Calculated properties

DFT-HSE06 gives ordered Cs0.625K0.375Cl (R-3m, No. 166) a calculated bandgap energy of 6.15 eV. DFT-r2SCAN gives CaCo12B6 (R-3m, No. 166) a calculated bandgap energy of 0.00 eV. DFT-HSE06 gives BiAsN (C2/m, No. 12) a calculated bandgap energy of 0.32 eV. DFT-r2SCAN gives ThTc4Ge2 (Cmmm, No. 65) a calculated bandgap energy of 0.00 eV. r2SCAN+rVV10 predicts that Tl2TcI4Br2 (C2/m, No. 12) has a calculated bandgap energy of 1.05 eV. DFT-HSE06 predicts that BaSrY4O8 (Pmc21) has a calculated bandgap energy of 4.98 eV. r2SCAN+rVV10 gives Cs2SnS4 (C2/m, No. 12) a calculated bandgap energy of 2.32 eV. DFT-HSE06 gives RuRh2In4 (I4/mmm, No. 139) a calculated bandgap energy of 0.00 eV. DFT-HSE06 predicts that VIBr (P2_1/m, No. 11) has a calculated bandgap energy of 3.85 eV. DFT-HSE06 gives AgInSnS4 (Imma, No. 74) a calculated bandgap energy of 1.45 eV. DFT-HSE06 gives SrPtSn2Ge (I4mm, No. 107) a calculated bandgap energy of 0.00 eV. In the lab, CaIrO3 (Cmcm) shows a band gap of 0.34 eV (post-perovskite, resistivity). DFT-HSE06 gives CaIrO3 (Cmcm) a calculated bandgap energy of 0.72 eV. DFT-HSE06 gives Sc3CBr3 (P2_1/m, No. 11) a calculated bandgap energy of 0.00 eV. DFT-HSE06 predicts that C6H3ClF5N (P-1, No. 2) has a calculated bandgap energy of 4.93 eV. DFT-HSE06 predicts that CsHfCl14 (P1, No. 1) has a calculated bandgap energy of 1.43 eV. DFT-r2SCAN predicts that SrPtSnGe2 (I4mm, No. 107) has a calculated bandgap energy of 0.00 eV. DFT-HSE06 predicts that Tl2PaI4Br2 (C2/m, No. 12) has a calculated bandgap energy of 2.91 eV. In the lab, PtSb2 (Pa-3) shows a band gap of 0.11 eV (10 K). DFT-r2SCAN predicts that PtSb2 (Pnnm, No. 58) has a calculated bandgap energy of 0.00 eV. DFT-r2SCAN gives SrPdZn4 (Pmma) a calculated bandgap energy of 0.00 eV. DFT-HSE06 predicts that Cu3NbTe2S2 (Cmm2, No. 35) has a calculated bandgap energy of 1.70 eV. DFT-HSE06 predicts that MnSc7Br12 (R-3, No. 148) has a calculated bandgap energy of 0.29 eV. DFT-HSE06 predicts that RbKBeI4 (P21/m) has a calculated bandgap energy of 4.95 eV. DFT-HSE06 gives Tl2BaFe3F12 (C2/m, No. 12) a calculated bandgap energy of 1.22 eV. DFT-HSE06 gives Tc2Br8F (P-1) a calculated bandgap energy of 0.09 eV.